Calculated properties

With r2SCAN, we obtain for HgPd5P (#123) a volume per atom of 16 Å³ per atom. Calculations on CuPt-ordered AlInP2 (#160) with r2SCAN+rVV10 yield a volume per atom of 23 Å³ per atom. With r2SCAN, we obtain for Ac3NS3 (Pmmn) a volume per atom of 28 Å³ per atom. With r2SCAN, we obtain for ZnPtRhMn (#216) a volume per atom of 14 Å³ per atom. Calculations on Mn5Ge3B (#193) with r2SCAN yield a volume per atom of 12 Å³ per atom. With r2SCAN, we obtain for U9C3P2S4 (P-3m1) a volume per atom of 20 Å³ per atom. Calculations on TmNaO2 (#166) with r2SCAN yield a volume per atom of 13 Å³ per atom. With r2SCANh, we obtain for CuFeO(AsO4) (C2/c) a volume per atom of 11 Å³ per atom. With r2SCAN, we obtain for Cs2BaO4 (#122) a volume per atom of 23 Å³ per atom. Calculations on permingeatite (Cu3SbSe4) with HSE06 yield a volume per atom of 23 Å³ per atom. When it is measured, the volume is 22.59 Å³/atom (diffraction). With r2SCAN+rVV10, we obtain for Cs2SbBrCl4 (#107) a volume per atom of 35 Å³ per atom. With r2SCAN, we obtain for Al2LaCa (#38) a volume per atom of 29 Å³ per atom. Calculations on Pb2Rh3Ba (#59) with r2SCAN yield a volume per atom of 22 Å³ per atom. With r2SCAN, we obtain for SnMn2Se3S (#38) a volume per atom of 22 Å³ per atom. With r2SCAN+U, we obtain for LiCoMnF6 (R3) a volume per atom of 11 Å³ per atom. With PBE, we obtain for zinc germanium dinitride (#31) a volume per atom of 12 Å³ per atom. When ZnGeN2 (Pna21) is measured, the volume is 11.40 Å³/atom (diffraction).